First-principles data

formula & space group & system & functional & remark & result & experimental value \\
\hline
GaInAl₂P₃As & Cm & Cd_Al defect (next to 2 As and 2 P), 1 in 12 & r2SCAN+D3(BJ)-ATM & - & substitution energy 2.07 eV & - \\
Ga5As4Sb & Imm2 & - & PET-OMat-S (machine-learned potential) & - & volume 25.0 Å³/atom & - \\
AlB3Sb2As2 & Cmm2 & - & DFT (PBEsol) & - & energy of formation 0.30 eV/atom & - \\
Ge₅SiN₈ & I4̄ & neutral V_Ge defect (site 1 of 2), 28-atom cell, from the pure elements & PET-OMat-S (machine-learned potential) & - & defect formation energy 7.78 eV & - \\
AuMg₃ (0001) & P6₃/mmc & 12.7 Å film & DFT (PBEsol) & doubtful & density of states within about 0.2 eV of the Fermi level 0.316 states/eV per atom & - \\
PtHfSSe₃ & Cm & 2D sheet, 1 layer & PBE+D3(BJ) & - & hole mass (harmonic mean over directions) 0.369 m_e & - \\
B20 RuGe & P213 & - & DFT (r2SCAN) & - & computed widest gap near the Fermi level 0.209 eV; computed gap between filled and empty levels 0.209 eV & band gap = 0.15 eV (B20 cubic, ceramic, electrical resistivity) \\
GeSi₃ (112̄0) & P3m1 & 5.8 Å film, hydrogen-capped & DFT (PBEsol) & - & computed smallest direct gap 2.384 eV & - \\
CrTiH (010) & Amm2 & 8.0 Å film & DFT (PBE) & doubtful & distance between the film's outermost nuclei 7.182 Å; shortest distance between two atoms 1.738 Å & - \\
orthorhombic PtSi & Pnma & (001) surface, 14.8 Å film & DFT (r2SCAN) & - & surface energy 1.60 J/m2 & - \\
Bi7AsSe4 & P3m1 & - & DFT (PBE) & - & lattice constant a 4.183 Å; lattice constant c 24.39 Å & - \\
CdCl2 & R-3m & - & r2SCAN+D4 & doubtful & hole mass (harmonic mean over directions) 1.335 m_e & - \\
Ti2NbCN2 & Immm & P substituting for N, 25% P & DFT (PBEsol) & - & lattice constant a 3.128 Å; lattice constant b 4.415 Å; lattice constant c 9.442 Å; mean distance from the doped site to its 6 nearest neighbours 2.385 Å; change in volume per atom 9.691 % & - \\
GaAs & - & (110) film, about 10 Å thick & DFT (PBE) & - & electron affinity 4.08 eV & - \\
MnP-type NiGe (001) & - & 8.6 Å film & DFT (r2SCAN) & - & work function 4.62 eV & - \\
CdMgSTe & R3m & In_Cd defect, 1 in 7 & DFT (PBEsol) & - & computed widest gap near the Fermi level 0.618 eV; computed gap between filled and empty levels 0.000 eV & - \\